Simulation summary

Task: estimate the r2SCAN+U result for BaNi2F6 (P-31m).
Answer: shear modulus 24 GPa and Young's modulus E 64 GPa

Q: What does r2SCAN+rVV10 give for Th3P4-type Th3As4?
A: The shear modulus is 57.4 GPa and the Young's modulus E is 146 GPa.

Q: What does r2SCAN+D4 give for ScSiTe (No. 129)?
A: The shear modulus is 44 GPa and the Young's modulus E is 109 GPa.

Task: estimate the r²SCAN result for Ba3FeWMoO9 (No. 99).
Answer: shear modulus 85 GPa and Young's modulus E 210 GPa

Q: What does r²SCAN give for CoGaAs (No. 216)?
A: The shear modulus is 37 GPa and the Young's modulus E is 102 GPa.

Task: estimate the r2SCAN+rVV10 result for BiMgCdAlTe2 (No. 44).
Answer: shear modulus 15 GPa and Young's modulus E 41 GPa

Task: estimate the r²SCAN result for LaMnB4 (Cmmm).
Answer: shear modulus 116 GPa and Young's modulus E 277 GPa

Q: What does r²SCAN give for NaSrBr3 (No. 161)?
A: The shear modulus is 8 GPa and the Young's modulus E is 20 GPa.

Task: estimate the r²SCAN result for Rb3B3C12N3H2 (No. 150).
Answer: shear modulus 62 GPa and Young's modulus E 150 GPa

Task: estimate the r²SCAN result for Li2NiGa3 (P-3m1).
Answer: shear modulus 33 GPa and Young's modulus E 87 GPa

Q: What does r2SCAN+U give for double perovskite Ca2FeOsO6 (P21/c)?
A: The shear modulus is 85 GPa and the Young's modulus E is 220 GPa.

Q: What does r²SCAN give for Mn2Ru(CN)6 (P-31m)?
A: The shear modulus is 29 GPa and the Young's modulus E is 77 GPa.

Q: What does r²SCAN give for VCrAl2 (No. 225)?
A: The shear modulus is 63 GPa and the Young's modulus E is 161 GPa.

Q: What does r2SCAN+U give for CuPd3O4 (Pnnm)?
A: The shear modulus is 40 GPa and the Young's modulus E is 113 GPa.

Q: What does r²SCAN give for Ba6Pb10Zr5O16S10 (I4/mmm)?
A: The shear modulus is 39 GPa and the Young's modulus E is 101 GPa.

Q: What does r²SCAN give for LaY2Pt3Sb3 (No. 156)?
A: The shear modulus is 45 GPa and the Young's modulus E is 117 GPa.

Task: estimate the r²SCAN result for Sc3GaN (No. 221).
Answer: shear modulus 95 GPa and Young's modulus E 225 GPa

Task: estimate the r²SCAN result for Sr3LaO4 (No. 221).
Answer: shear modulus 62 GPa and Young's modulus E 155 GPa

Q: What does r²SCAN give for Zn2Al2SbAsTe2 (No. 4)?
A: The shear modulus is 31 GPa and the Young's modulus E is 78 GPa.

Task: estimate the r²SCAN result for hexagonal ReB2.
Answer: shear modulus 291 GPa and Young's modulus E 686 GPa
When it is measured, the shear modulus is 276 GPa (polycrystal, 300 K, resonant ultrasound spectroscopy) and the Young's modulus is 661 GPa (hexagonal ReB2 type, 295 K, resonant ultrasound spectroscopy).

Q: What does r²SCAN give for Cu3Sn (No. 139)?
A: The shear modulus is 41 GPa and the Young's modulus E is 112 GPa.
In the lab, Cu3Sn (Pmmn) shows a shear modulus of 46.7 GPa (ultrasonic pulse-echo). In the lab, Cu3Sn (phase not stated) shows a Young's modulus of 132 GPa.

Task: estimate the r²SCAN result for Lu2CdO4 (Fd-3m).
Answer: shear modulus 56 GPa and Young's modulus E 147 GPa

Task: estimate the r²SCAN result for Fe3Te (No. 59).
Answer: shear modulus 23 GPa and Young's modulus E 58 GPa

Q: What does r²SCAN give for ScB4 (No. 127)?
A: The shear modulus is 105 GPa and the Young's modulus E is 265 GPa.

Q: What does r²SCAN give for Zr6CBr12 (No. 148)?
A: The shear modulus is 17 GPa and the Young's modulus E is 40 GPa.

Task: estimate the r²SCAN result for Y2Sc4O9 (P63cm).
Answer: shear modulus 75 GPa and Young's modulus E 194 GPa

Q: What does r²SCAN give for CsMoBr4 (No. 14)?
A: The shear modulus is 5 GPa and the Young's modulus E is 14 GPa.

Q: What does r2SCAN+rVV10 give for ZnSnN2 (No. 115)?
A: The shear modulus is 71 GPa and the Young's modulus E is 184 GPa.

Task: estimate the r²SCAN result for ScIn3Ga6O12N2 (No. 156).
Answer: shear modulus 86 GPa and Young's modulus E 226 GPa

Task: estimate the GGA-PBEsol result for Mg6Si4C4O7 (No. 164).
Answer: shear modulus 138 GPa and Young's modulus E 329 GPa

Task: estimate the r2SCAN+U result for MgCo(CO3)2 (No. 148).
Answer: shear modulus 66 GPa and Young's modulus E 169 GPa

Q: What does r²SCAN give for Ir7Al (No. 225)?
A: The shear modulus is 201 GPa and the Young's modulus E is 505 GPa.